Computed values

| Compound | Space group | Method | Result | measured |
|---|---|---|---|---|
| TaZn2Al | No. 123 | DFT-r2SCAN | d_NN(Ta–Al) 2.75 angstrom; minimum Zn–Zn interatomic distance 2.75 angstrom | - |
| Ca4Zn2Ga | No. 166 | DFT-r2SCAN | electric field gradient V_zz at Zn -0.81 ×10²¹ V/m²; electric field gradient asymmetry η at the zinc nucleus 0.00; Zn NQCC (absolute value) 2.39 MHz; highest zero-field quadrupole resonance frequency of the Zn nuclei 0.718 MHz; electric field gradient V_zz at Ga 0.14 ×10²¹ V/m²; electric field gradient asymmetry η at the gallium nucleus 0.00 | - |
| La2Pd4AuSi3 | No. 115 | DFT-r2SCAN | dip position in the reflection spectrum 530 nm; reflectivity at the dip 44 % | - |
| Na3TbDy2O6 | No. 12 | DFT-r2SCAN | V/N 13.8 A^3/atom | - |
| MnSbTe3 | No. 62 | r2SCAN+rVV10 | electric field gradient V_zz at Mn -1.27 ×10²¹ V/m²; electric field gradient asymmetry η at the manganese nucleus 0.62; Mn NQCC (absolute value) 10.1 MHz; highest zero-field quadrupole resonance frequency of the Mn nuclei 2.85 MHz; electric field gradient V_zz at Sb -11.4 ×10²¹ V/m²; electric field gradient asymmetry η at the antimony nucleus 0.40 | - |
| Y2Ga2Sn | No. 65 | DFT-r2SCAN | number of electrons in occupied 4d states per Y atom 2.1; centroid of the occupied Y 4d PDOS (E_F = 0) -2.11 eV; number of electrons in occupied 4s states per Ga atom 1.0; centroid of the occupied Ga 4s PDOS (E_F = 0) -7.20 eV; number of electrons in occupied 4p states per Ga atom 2.4; centroid of the occupied Ga 4p PDOS (E_F = 0) -3.03 eV | - |
| La2Pt4GaSi3 | No. 115 | DFT-r2SCAN | electric field gradient V_zz at La 5.76 ×10²¹ V/m²; electric field gradient asymmetry η at the lanthanum nucleus 0.25; La NQCC (absolute value) 28.7 MHz; highest zero-field quadrupole resonance frequency of the La nuclei 6.11 MHz; electric field gradient V_zz at Ga -4.67 ×10²¹ V/m²; electric field gradient asymmetry η at the gallium nucleus 0.00 | - |
| LiAgAl | No. 156 | DFT-r2SCAN | imaginary part of the dielectric constant due to interband transitions at 3 eV 16; imaginary part of the dielectric constant due to interband transitions at 5 eV 3.1 | - |
| LiMg(NH3)2(BH4)3 | No. 176 | DFT-r2SCAN | hole effective mass m_h* in the (001) plane 4.5 m_0; hole effective mass along [001] 5.1 m_0 | - |
| CeMnCl6 | No. 12 | r2SCAN+U+rVV10 | computed smallest direct gap 0.76 eV | - |
| Zn2MnBr6 | No. 72 | r2SCAN+U+rVV10 | electron band mass 0.40 m_0 | - |
| Ho5Mg24 | No. 217 | DFT-r2SCAN | ħω_p 2.72 eV; √⟨v_F²⟩ 3.28 ×10⁵ m/s; ρ_0 × λ 25.5 ×10⁻¹⁶ Ω m² | - |
| B4C | No. 8 | DFT-r2SCAN | pressure derivative of the band gap -2.8 meV/GPa; computed band gap volume deformation potential 0.69 eV; computed slope of the minimum direct gap vs. ln(V/V_0) -0.64 eV; modulus of hydrostatic compression 245 GPa | B4C (R-3m): bulk modulus = 234.9 GPa (ceramic, 298 K, ultrasonic) |
| Pd3Cu2Au2 | No. 12 | DFT-r2SCAN | reflectance at 450 nm 55 %; reflectance at 550 nm 59 %; reflectance at 633 nm 63 %; reflectance at 650 nm 64 % | - |
| RbCu2VS4 | No. 40 | GW (G₀W₀@r2SCAN) | computed smallest direct gap 2.09 eV; renormalisation factor Z at the valence-band maximum 0.70; QP renormalization factor Z_CBM 0.68; computed energy gap including spin-orbit interaction 2.01 eV; computed direct band gap with SOC 2.08 eV | band gap = 1.45 eV (optical measurement) |
| Ca3Ag8 | Im-3m | DFT-r2SCAN | 3d-projected local density of states at the Fermi level per eV per calcium atom 0.42; 4d-projected local density of states at the Fermi level per eV per silver atom 0.039 | - |